Computed values

formula	symmetry	method	remark	result	experimental value
WNb5Ta2	I4/mmm, no. 139	r²SCAN	-	width of hyperbolic range 0.00 eV; mean interband ε2 from 800 to 2500 nm 16	-
CrCaC	P4/nmm, no. 129	r²SCAN+rVV10	-	states at the Fermi level 0.44 per eV per atom	-
YScRh2Ga4	Amm2	r²SCAN	-	electrons per atom (filled shells, Y 4d) 2.1; band centre from the Fermi level (filled shells, Y 4d) -2.70 eV; electrons per atom (filled shells, Sc 3d) 1.7; band centre from the Fermi level (filled shells, Sc 3d) -1.94 eV; electrons per atom (filled shells, Rh 4d) 8.4; band centre from the Fermi level (filled shells, Rh 4d) -2.57 eV	-
Ba3P14	P21/c	r²SCAN shifted to the HSE06 gap	-	refractive index at 589 nm (along b) 3.01; refractive index at 589 nm (at 14° from c) 3.02; refractive index at 589 nm (at 46° from a) 3.13	-
Al2SrGeO6	C2/c, no. 15	r²SCAN	-	energy above hull 60 meV/atom; cohesive energy 5.85 eV/atom; density 3.71 g/cm³	-
Zn2CuTeO6	P21/c, no. 14	r²SCAN	-	electron mass (along b) 6.4 m_e; electron mass (at 11° from a) 11 m_e	-
MnAuInTe3	Cmcm	r²SCAN+rVV10	-	calculated band gap with spin-orbit coupling 0.00 eV	-
Ti4C3P	R-3m, no. 166	r²SCAN	-	elastic constant (C11) 419 GPa; elastic constant (C12) 123 GPa; elastic constant (C13) 126 GPa; elastic constant (C33) 404 GPa; elastic constant (C44) 175 GPa; elastic constant (C14) -8.8 GPa	-
In2IrCa	Cmcm, no. 63	r²SCAN	-	nearest neighbours (Ir–In) 2.76 Å; nearest neighbours (Ca–Ir) 2.97 Å	-
Ga3Rh2	P-3m1, no. 164	r²SCAN	-	interband ε2 (3 eV) 8.4; interband ε2 (5 eV) 7.1	-
Ga4Eu3Ge6	C2/m, no. 12	r²SCAN	-	volume 22 Å³/atom	volume 22.04 Å³/atom (diffraction)
C12H22CdN4O14	P-1, no. 2	r²SCAN+rVV10	-	electron density of states mass 12 m_e; effective density of conduction states at 300 K 1.1e+21 per cm³; distance to the next conduction band 0.11 eV; hole mass 28 m_e; hole density of states mass 13 m_e; effective density of valence states at 300 K 1.2e+21 per cm³	-
InK6P3	P1, no. 1	r²SCAN+rVV10	-	volume 32 Å³/atom	-
HgAg3Na3Cl8	R-3m, no. 166	r²SCAN with spin–orbit coupling	-	valence spin splitting 0.00 meV; valence spin splitting coefficient α 0.00 eV Å; conduction spin splitting 0.00 meV; conduction spin splitting coefficient α 0.00 eV Å	-
CaY3Pt4	Pm	r²SCAN	-	field gradient Vzz (Ca) -1.28 ×10²¹ V/m²; field gradient's asymmetry (Ca) 0.49; quadrupole coupling size (Ca) 1.27 MHz; highest NQR line (Ca) 0.265 MHz	-
C24H32CuN8O4S2	P-1, no. 2	r²SCAN+rVV10	-	effective density of valence states at 300 K 4.5e+20 per cm³; distance to the next valence band of its spin 0.02 eV; distance to the valence top of the other spin 0.04 eV	-
Cs3Pr2ErTe6	C2/m	HSE	4f levels left out	calculated band gap 1.9 eV	-
VRbSe2	Fddd, no. 70	r²SCAN+rVV10	-	energy above hull 64 meV/atom; cohesive energy 3.93 eV/atom; density 4.03 g/cm³	-
HfRhZn2	Pmmn	r²SCAN	-	plasma frequency 4.21 eV; rms Fermi velocity 5.52 ×10⁵ m/s; resistivity times mean free path 16.1 ×10⁻¹⁶ Ω m²; lowest plasma frequency 3.71 eV; highest plasma frequency 4.50 eV; resistivity times mean free path along best axis 15.7 ×10⁻¹⁶ Ω m²	-
Li5Ca9B7O21F2	P1, no. 1	r²SCAN	-	elastic constant (C44) 50.0 GPa; elastic constant (C55) 22.0 GPa; elastic constant (C66) 26.1 GPa; elastic constant (C14) -0.1 GPa; elastic constant (C15) 2.1 GPa; elastic constant (C16) 4.3 GPa	-
RuTiHf2	P4/mmm, no. 123	r²SCAN	-	mean interband ε2 from 800 to 2500 nm 32	-
Y6GeSi2Te3	C2/m, no. 12	HSE	-	calculated band gap 0.0 eV	-
Fr4OsO4	I4/m	r²SCAN+rVV10	-	mean electron mass 9.70 m_e	-
alpha-BiBr	C2/m, no. 12	r²SCAN+rVV10	-	electrons per atom (filled shells, Bi 6s) 1.9; band centre from the valence band top (filled shells, Bi 6s) -10.42 eV; electrons per atom (filled shells, Bi 6p) 2.7; electrons per atom (filled shells, Br 4p) 5.4; band centre from the valence band top (filled shells, Br 4p) -3.22 eV	-